Computed values

Compound & Space group & Case & Functional & Result & experiment \\
\hline
TaRuNiCu & Pmmm, orthorhombic & Sc_Ta, sublattice concentration 1/8 & DFT (PBEsol) & substitution energy -0.6 eV & - \\
Mg3Ir2PdIn3 (10-10) & P-62m, hexagonal & 19.9 Å thick film & PET-OMat-S (machine-learned potential) & surface energy γ 1.1 J/m² & - \\
rock-salt aluminum arsenide & - & - & DFT-LDA & volume 18 A^3/atom & AlAs (F-43m): volume 22.67 Å³/atom (diffraction) \\
Ta3NbCo8Ga4 & Pm-3m, cubic & - & MACE-MPA-0 (machine-learned potential) & bulk elastic modulus 227 GPa & - \\